DFT results

MgHg2Zn2Se5 (I-4m2)
functional: PBEsol
remark: without LO-TO splitting
top zone-centre optical mode: 310 1/cm

Gd3NiAg2 (P4/mmm)
functional: PBEsol
remark: without LO-TO splitting
top zone-centre optical mode: 127 1/cm

Rb3Bi3Te2SSe3 (Cm), in the unit cell of K3Bi3Te2SSe3
functional: PET-OMat-S (machine-learned potential)
remark: without LO-TO splitting
top zone-centre optical mode: 193 1/cm

chalcopyrite CuGaTe2 (I-42d), [110] axis strained uniaxially by +1.5%
functional: PBEsol
remark: without LO-TO splitting
top zone-centre optical mode: 204 1/cm

ordered Cd0.25Hg0.75Te (Amm2)
functional: Stillinger-Weber (force field)
remark: without LO-TO splitting
top zone-centre optical mode: 192 1/cm

V5Ge (Cmmm), pressure: 5 GPa
functional: MACE-MPA-0 (machine-learned potential)
remark: without LO-TO splitting
top zone-centre optical mode: 258 1/cm

Mg2Zn2S3Te (R3m), biaxially strained by +1.5% in the (0001) plane
functional: PBEsol
remark: without LO-TO splitting
top zone-centre optical mode: 385 1/cm

LiCdP (R-3m)
functional: PBEsol
remark: without LO-TO splitting
top zone-centre optical mode: 351 1/cm

Ba2TlO3Br (P4/nmm)
functional: PBEsol
remark: without LO-TO splitting
top zone-centre optical mode: 540 1/cm

Rh10SnPb (C2/m), +2% strain along the [100] axis, no transverse cell relaxation
functional: PET-OMat-S (machine-learned potential)
remark: without LO-TO splitting
top zone-centre optical mode: 203 1/cm

K4ZnSb2 (R-3m), biaxially strained by +2% in the (10-10) plane
functional: vdW-DF2
remark: without LO-TO splitting
top zone-centre optical mode: 232 1/cm

GaAl2N2Sb (Cm)
functional: PET-MAD-S 1.6 (machine-learned potential)
remark: without LO-TO splitting
top zone-centre optical mode: 695 1/cm

L12 Pd3Sn (Pm-3m), +3.6% biaxial strain in the (001) plane, other dimensions held
functional: PBEsol
remark: without LO-TO splitting
top zone-centre optical mode: 177 1/cm

Fr2SbIBr4 (I4mm)
functional: r2SCAN
remark: without LO-TO splitting
top zone-centre optical mode: 195 1/cm

LuTi2Ga4 (I4/mmm), [001] axis strained uniaxially by +2.4%
functional: PBEsol
remark: without LO-TO splitting
top zone-centre optical mode: 292 1/cm

K2RbSc3Te6 (Cm)
functional: r2SCAN
remark: without LO-TO splitting
top zone-centre optical mode: 242 1/cm

NbPtZn (Cmcm)
functional: MACE-MPA-0 (machine-learned potential)
remark: doubtful: it relaxed to a cell whose proportions differ from the given one's by over 8%; without LO-TO splitting
top zone-centre optical mode: 232 1/cm

WMo3S6Te2 (P3m1), biaxially strained by +2.4% in the (0001) plane, cell otherwise fixed
functional: rVV10
remark: without LO-TO splitting
top zone-centre optical mode: 414 1/cm

BaLu2O4 (Fd-3m)
functional: PBEsol
remark: without LO-TO splitting
top zone-centre optical mode: 581 1/cm

LuSb2O4Cl (P4/mmm)
functional: MACE-MPA-0 (machine-learned potential)
remark: without LO-TO splitting
top zone-centre optical mode: 555 1/cm

CrB-type YGe (Cmcm), +0.8% biaxial strain in the (001) plane
functional: PBEsol
remark: without LO-TO splitting
top zone-centre optical mode: 208 1/cm

Ti4GaSnN2 (P-6m2)
functional: PBEsol
remark: without LO-TO splitting
top zone-centre optical mode: 592 1/cm

hafnon (HfSiO4), [001] axis strained uniaxially by +0.5%
functional: PBEsol
remark: without LO-TO splitting
top zone-centre optical mode: 1012 1/cm
experiment: unstrained HfSiO4 (I41/amd): highest zone-centre phonon = 1018 cm⁻¹ (Raman spectroscopy)

BaMn2Sb2 (I4/mmm), [100] axis strained uniaxially by +1%
functional: PBEsol
remark: not the ground state; without LO-TO splitting
top zone-centre optical mode: 212 1/cm

Sn3Ge4C (P3m1), pressure: 3 GPa
functional: PBEsol
remark: without LO-TO splitting
top zone-centre optical mode: 581 1/cm

M'-LuTaO4 (P2/c), -1.2% biaxial strain in the (100) plane
functional: PBEsol
remark: without LO-TO splitting
top zone-centre optical mode: 807 1/cm

ScBiSbInO6 (R3), pressure: 8 GPa
functional: PBEsol
remark: without LO-TO splitting
top zone-centre optical mode: 675 1/cm

AgF (P6_3/mmc), biaxially strained by -1.2% in the (0001) plane
functional: HSE06
remark: doubtful: it relaxed to a cell whose proportions differ from the given one's by over 8%; without LO-TO splitting
top zone-centre optical mode: 326 1/cm

MgCdGe2As4 (I-4)
functional: PET-OMat-S (machine-learned potential)
remark: without LO-TO splitting
top zone-centre optical mode: 278 1/cm

β-MnB, biaxially strained by -1% in the (100) plane
functional: r2SCAN
remark: without LO-TO splitting
top zone-centre optical mode: 800 1/cm

AlGa3P2Sb2 (C2), -3% biaxial strain in the (100) plane
functional: PBEsol
remark: without LO-TO splitting
top zone-centre optical mode: 438 1/cm

SrMoO4 (R-3m), in the unit cell of SrUO4
functional: PBEsol+U
remark: without LO-TO splitting
top zone-centre optical mode: 752 1/cm
experiment: unstrained SrMoO4 (I41/a): highest zone-centre phonon = 887 cm⁻¹ (powder, Raman)